Calculated properties

Task: estimate the harmonic transition-state theory on RPBE//rev-vdW-DF2 result for the reaction Mo((CH3)3CN)2(N(CH3)2)2* → Mo(CH3C(CH2)(CH3)N)((CH3)3CN)(N(CH3)2)2* + H* on Si-terminated Mo3Si(110).
Answer: log10 of the backward rate constant in s⁻¹ (300 °C, per site at unit coverages) 3.1 and log10 of the reaction probability per collision from the gas (300 °C) -26.7

In the lab, YAlSi (Cmcm) shows a = 3.995, b = 10.298, c = 5.708 Å (diffraction, on the paper's own axes).
Task: estimate the DFT-r2SCAN result for YAlSi [Cmcm] (axes a < c < b).
Answer: lattice constant a 3.987 Å, lattice constant b 10.335 Å and lattice constant c 5.707 Å

Q: What does DFT-r2SCAN give for a Ga atom (bonded to 4 O; 2.97 Å from the defect) at an O vacancy holding one H (charge -1; as H on metal; the missing O was bonded to 2 In and 2 Zn; nearest metals Zn at 2.1 Å, In at 2.2 Å, In at 2.3 Å, Zn at 2.3 Å and Ga at 3.4 Å) in low-density amorphous InGaZnO$_{4}$ (5.24 g/cm³) (remark: such values missed their lab check; a learned potential made the glass; it may ionize in a larger cell; metals trap two of the electrons, and in HSE06 such forms are almost never as stable as charge +1)?
A: The quadrupole coupling C_Q of ⁷¹Ga is 15.1 MHz and the field-gradient asymmetry η is 0.70.

Task: estimate the scalar-relativistic r2SCAN result for an isolated pair of neutral Be and Mg atoms (lowest electronic state found).
Answer: energy of the next electron configuration found above the lowest (0.3 Å apart) 0.40 eV, energy of the next electron configuration found above the lowest (0.35 Å apart) 0.85 eV, energy of the next electron configuration found above the lowest (0.4 Å apart) 0.75 eV, energy of the next electron configuration found above the lowest (0.45 Å apart) 0.53 eV, energy of the next electron configuration found above the lowest (0.5 Å apart) 0.29 eV and energy of the next electron configuration found above the lowest (0.6 Å apart) 0.23 eV

Q: What does rev-vdW-DF2//r2SCAN+rVV10 give for the reaction Al(CH3)3(g) + H* → Al(CH3)2* + CH4(g) (exchange with a surface group; the two bonds swap partners) at a surface Si atom on hydrogen-terminated 4H-SiC(0001) surface (0.98 nm² supercell) (remark: not checked against measurements)?
A: The adsorption energy before reaction (negative if bound) is -0.37 eV, the reaction energy (from the separated reactants to the separated products) is -0.32 eV, the reaction energy (from the separated reactants to the adsorbed products, before desorption) is -0.45 eV and the desorption energy of the gaseous product is 0.12 eV.

Task: estimate the rev-vdW-DF2 result for Na on B's site in free-standing monolayer h-BN.
Answer: most stable charge with Fermi level in mid gap 0.00 e

Task: estimate the LAK on r2SCAN geometries result for an O atom (neighbours Zn at 1.94 Å (which has 3 O), Zn at 2.06 Å (4 O), In at 2.11 Å (5 O), In at 2.22 Å (5 O); 2.9 Å from the defect) at an O vacancy (charge +1; the missing O was bonded to 1 In and 3 Zn; nearest metals Zn at 1.9 Å, Zn at 2.0 Å, Zn at 2.4 Å, In at 2.6 Å and Zn at 3.1 Å) in amorphous In-Zn mixed oxide with a molar In-to-Zn ratio of 1:3 (remark: not checked against measurements; a learned potential made the glass; it may ionize in a larger cell; this form is never the stable one in HSE06).
Answer: isotropic ¹⁷O hyperfine coupling -48.8 MHz, principal ¹⁷O hyperfine value (smallest in size) -42.4 MHz, principal ¹⁷O hyperfine value (middle in size) -42.9 MHz and principal ¹⁷O hyperfine value (largest in size) -61.0 MHz

Task: estimate the ωB97M(2)//PBE0-D3(BJ) result for the gas-phase reaction MoO3 → MoO2 + O (remark: not checked against measurements).
Answer: bond dissociation enthalpy at 298 K 586.7 kJ/mol

Task: estimate the ωB97M-V//ωB97X-D3(BJ) result for loss of Cl⁻ from gaseous SiOCl(OH)⁻ to give SiO(OH) (remark: not checked against measurements).
Answer: dissociation energy at 0 K 2.09 eV

Q: What does PBE0-D3(BJ) on r2SCAN+rVV10 geometries give for the reaction Si-C + HF → Si-F + H-C of one molecule with one Si-C bond in hydrogenated amorphous silicon carbonitride (a-SiCN:H, 21 at.% H, Si$_{46}$N$_{32}$C$_{26}$H$_{28}$ cell) (lowest obtained in a survey of bonds of the same type) (remark: the same calculation in r2SCAN+rVV10 missed its lab check on reaction energies; the glass is a bond-switching model; this glass's gap and easiest reactions may be those of defects)?
A: The reaction energy (from the free gas and the empty glass, negative if favourable) is -2.17 eV.

Task: estimate the DFT-r2SCAN result for the fcc Ir(111) / D023 Al3Zr(114) junction (sequence from the lowest layer up, 28:3 near-coincidence of surface cells, strains within 1.4%, 13° rotation between one crystal's close-packed rows and the next's) (remark: an idealized interface).
Answer: net Bader charge per area of the lower Ir -11.6 e/nm² and net Bader charge per area of the upper Al3Zr 11.6 e/nm²

Q: What does ωB97M-V//r2SCAN+rVV10 give for the reaction MoF5* + H2 → MoHF4* + HF on surface-methylated a-SiO$_{2}$ mimicking SiOCH (per nm²: 2.8 Si-CH$_{3}$, 1.4 OH) with O-MoF$_{5}$* grafted by reaction of MoF$_{6}$ at O-H* (byproduct HF) (surface cell area 1.45 nm²) (remark: not checked against measurements; one patch of a glass that a learned potential made; the slab may have a lower form)?
A: The activation barrier (from the adsorbed state) is 1.67 eV, the transition-state energy (relative to the separated reactants) is 1.57 eV, the reaction energy (from the separated reactants to the adsorbed products) is 0.51 eV, the reaction energy (from the separated reactants to the separated products) is 1.03 eV and the desorption energy of the gaseous product is 0.51 eV.